RuCoPtAg (#47) by PBEsol → formation energy 0.41 eV atom⁻¹
Y7GaN8 (#187) by PET-OMAD-S (machine-learned potential) → formation energy -1.53 eV atom⁻¹
InLi3H8N4 (#82) by PBEsol → formation energy -0.41 eV atom⁻¹
cubic niobium-tin by PET-OMAD-S (machine-learned potential) → formation energy -0.22 eV atom⁻¹; vs expt.: NbSn0.3333 (alloy, Pm-3n): formation enthalpy -21.59 kJ/mol (298 K, Knudsen effusion mass spectrometry at high temperature)
AlInN2 (#6), ordering with Pm symmetry, 44% of pairs unlike by PBE (remark: doubtful: it includes the strain energy of another functional's geometry) → formation energy -0.25 eV atom⁻¹
TiSnS3Se (#156) by rev-vdW-DF2 → formation energy -0.89 eV atom⁻¹
Cd3In2SnO8 (#8) by LDA → formation energy -1.61 eV atom⁻¹
InYAl2N4 (#6) by PBE → formation energy -0.94 eV atom⁻¹
NiZn2Ta2O8 (#15) by PBE+U → formation energy -2.54 eV atom⁻¹
Ti2NbVSe8 (#47) by r2SCAN (remark: doubtful: it includes the strain energy of another functional's geometry) → formation energy -0.96 eV atom⁻¹
TiTaMo2 (#123) by PET-OMAD-S (machine-learned potential) → formation energy -0.11 eV atom⁻¹
Ga4SeTe5 (Cm) by rev-vdW-DF2 → formation energy -0.18 eV atom⁻¹